compound  space group  theory  V/N [Å3/atom]  measured
Cs2CdSn3Se8  P212121  r2SCANh  35.4  volume 33.44 Å³/atom (293 K, diffraction)
monoclinic InNbO4  -  optB88-vdW  12.3  volume 11.96 Å³/atom (diffraction)
Zn3In2S6  P3m1  LAK  22.4  volume 22.29 Å³/atom (diffraction)
T′-Nd2CuO4  I4/mmm  r2SCAN+rVV10  13.5  volume 13.45 Å³/atom (20 K, diffraction)
c-Si  -  BLYP  21.2  volume 20.02 Å³/atom (298 K, diffraction)
Cs2CuCl4  Pnma  optB88-vdW  32.0  volume 32.86 Å³/atom (diffraction)
kesterite-type Cu2ZnGeS4  -  rVV10  19.4  -
Ag2WO4  Pnn2  r2SCAN+D3  13.2  -
PbVO3Cl  Pnma  LAK  16.7  -
CeWO4Cl  Pc  hybrid DFT (HSE06)  16.0  volume 15.78 Å³/atom (298 K, diffraction)
BiMnO3  C2/c  rev-vdW-DF2  12.2  -
antifluorite Mg2Ge  Fm-3m  B3LYP  21.9  -
alpha′-NaV2O5  -  PBE+D3  12.1  volume 12.25 Å³/atom (295 K, diffraction)
Nowotny–Juza LiCdP  -  BEEF-vdW  19.4  -
CaPtO3  Cmcm  hybrid DFT (HSE06)  11.3  volume 11.40 Å³/atom (diffraction)
BaNd2ZnO5  I4/mcm  HSE06+D3  14.2  volume 14.72 Å³/atom (diffraction)
spinel-type K2Zn(CN)4  -  revPBE  24.8  volume 22.41 Å³/atom (diffraction)
alpha-Mg3Bi2  P-3m1  DFT-PBEsol  27.6  -
delta-TiH2  -  r2SCANh  7.1  volume 7.25 Å³/atom (diffraction)
La3Ni  Pnma  DFT (LDA)  27.0  -
ScAlO3 perovskite  Pnma  DFT (r2SCAN)  9.3  volume 9.30 Å³/atom (283 K, diffraction)
RbBa2P5O15  Pc  revTPSS  15.5  volume 14.94 Å³/atom (173 K, diffraction)
mullite-type Bi2Fe4O9  -  B3LYP  14.2  volume 13.43 Å³/atom (diffraction)
TmFeO3  Pnma  r2SCAN+U  11.0  volume 11.10 Å³/atom (diffraction)